Cr2O8Sr3 in No. 166 / r²SCAN / volume 14 Å³ per atom [experiment: volume 13.89 Å³/atom (diffraction)]
In4Li3Y in No. 166 / r2SCAN+rVV10 / volume 21 Å³ per atom
ordered Mg0.125Cd0.875O in No. 156 / HSE / volume 16 Å³ per atom
SeTi2 in No. 58 / r2SCAN+rVV10 / volume 16 Å³ per atom [experiment: volume 16.46 Å³/atom (diffraction)]